Computed values

HSE06+D3 gives Bi2Se2Te in R3m a calculated minimum direct energy gap of 0.826 eV and a direction-averaged hole mass mh (harmonic mean) of 0.320 m₀. In the lab, Bi2Se2Te (alloy, R-3m) shows a band gap of 0.25 eV (ARPES at 10-80 K). DFT (PBEsol) predicts that the Cl_S defect (site 4 of 5) in Mg1 S5 Se1 Zn5 in R3m (1 of 20 replaced) has a calculated largest energy gap near the Fermi level of 1.452 eV and a calculated HOMO-LUMO gap of 0.000 eV. evGW0@PBEsol gives the Si_i^0 defect in Ge3 N8 Si3 in P-6 (28-atom simulation cell) a calculated largest energy gap near the Fermi level of 2.845 eV and a calculated HOMO-LUMO gap of 1.168 eV. r2SCAN meta-GGA predicts that C7 Ge3 Hf1 Si3 in Cm has an average nearest-neighbor distance around Si (CN = 4) of 1.902 angstrom and an average nearest-neighbor distance around Ge (CN = 4) of 1.990 angstrom.